When magnesium scandium sulfide in Fd3̄m (initial space group I41/amd) is calculated with LDA, the volume per atom is 20.5 Å³/atom. Experiment gives it a volume of 21.43 Å³/atom (diffraction). We ran AM05 on indium gallium aluminum nitride (In₃Ga₂AlN₆) in Cm (remark: doubtful: it includes the strain energy of another functional's geometry) and found that its formation energy per atom is -0.42 eV atom⁻¹. We ran PET-OMat-S (machine-learned potential) on Nb3TiN4 in P-6m2 and found that its volume per atom is 10.8 Å³/atom. We ran SevenNet-0 (machine-learned potential) on delafossite CuRhO₂ in R3̄m (shear strain of +0.75% between the [0001] and [11̄00] directions) and found that its energy difference ΔE with respect to the unstrained lattice is 0.041 meV/atom and its shear component of the stress tensor is 0.141 GPa. We ran LDA on indium gallium antimonide (InGa₂Sb₃) in I4̄m2 and found that its lowest ω_opt(Γ) (< 0 if imaginary) is 43.45 cm^-1. When platinum iridium silicide (PtIrSi) in Pm is calculated with GGA-PBEsol, the formation energy per atom is -0.50 eV atom⁻¹. We ran GFN1-xTB (tight binding) on wurtzite Si₀.₅Ge₀.₅ in P6₃mc and found that its theoretical lowest direct bandgap is 1.047 eV. When NbSi3C4 in P3m1 is calculated with GGA-PBEsol, the volume per atom is 11.2 Å³/atom. When a sheet of VS2 (+0.8% biaxial strain in its plane) is calculated with SevenNet-l3i5 (machine-learned potential), the energy difference ΔE with respect to the unstrained lattice is 1.034 meV/atom and the average in-plane stress σ2D (+ tensile, − compressive) is 0.691 N/m. When the Lu-Ir-Ni compound Lu₂IrNi in Fm3̄m is calculated with GGA-PBEsol, the DOS near EF (about ±0.2 eV) is 0.487 states/eV per atom and the Fermi-surface average of vF is 6.412 10⁵ m/s. We ran PET-MAD-S 1.6 (machine-learned potential) on vanadium niobium nitride (VNb₃N₄) in R3̄m and found that its volume per atom is 10.3 Å³/atom. We ran r²SCAN on HfSSe in P3m1 and found that its theoretical lowest direct bandgap is 1.328 eV. When SnSi₂Ge₃ in I4̄m2 is calculated with GGA-PBE (remark: doubtful: the gap is so narrow that the bands may be inverted), the electron band mass is 0.13 m_0. We ran LDA on VTiCN in P4/mmm (remark: without LO-TO splitting) and found that its highest phonon wavenumber at q = 0 (without LO–TO splitting) is 662 cm^-1. We ran GGA-PBE on Hg3Se2Te in Imm2 (remark: doubtful) and found that its volume per atom is 32.7 Å³/atom. When indium phosphide is calculated with rSCAN, the electron band mass is 0.07 m_0. Experimentally, it has an electron mass of 0.077 m_e (zincblende, 300 K).